DFT results

DFT-PBEsol run on NbRh (No. 123) finished: bulk modulus = 243 GPa
GFN1-xTB (tight binding) run on AgCu7 (Fm-3m) finished: bulk modulus = 82 GPa
DFT-PBEsol run on RuGe2 (P4/mmm), on the lattice of RuSi2 finished: bulk modulus = 254 GPa
DFT-HSE06 run on HfNi4Cd (No. 216) finished: bulk modulus = 177 GPa
MACE-MPA-0 (machine-learned potential) run on MgSc2ZrO6 (No. 146) finished: bulk modulus = 153 GPa
PET-OMat-S (machine-learned potential) run on Hf2Fe2Ir2InGa (P-4m2) finished: bulk modulus = 177 GPa
PET-OMat-S (machine-learned potential) run on FeIr4 (No. 12) finished: bulk modulus = 229 GPa
SevenNet-0 (machine-learned potential) run on ScAu2Ga7 (No. 139) finished: bulk modulus = 68 GPa
PET-OMat-S (machine-learned potential) run on C40 TaSi2 finished: bulk modulus = 180 GPa [measured: bulk modulus = 192.5 GPa (295 K, resonant ultrasound spectroscopy)]
EAM (force field) run on Fe5Pt4Pd (No. 47) finished: bulk modulus = 202 GPa
DFT-r2SCAN run on rhombohedral perovskite LaAlO3 finished: bulk modulus = 202 GPa [measured: bulk modulus = 190 GPa]
SevenNet-0 (machine-learned potential) run on ScCuOSe (No. 166) finished: bulk modulus = 112 GPa
AM05 run on Pt2Pb3 (No. 164) finished: bulk modulus = 87 GPa
SevenNet-0 (machine-learned potential) run on La2Pd4Ga3Si (No. 115) finished: bulk modulus = 98 GPa
MACE-MPA-0 (machine-learned potential) run on CrPO4 (No. 63), under 15 GPa pressure finished: bulk modulus = 195 GPa
EAM (force field) run on ZrCo7 (No. 187) finished: bulk modulus = 177 GPa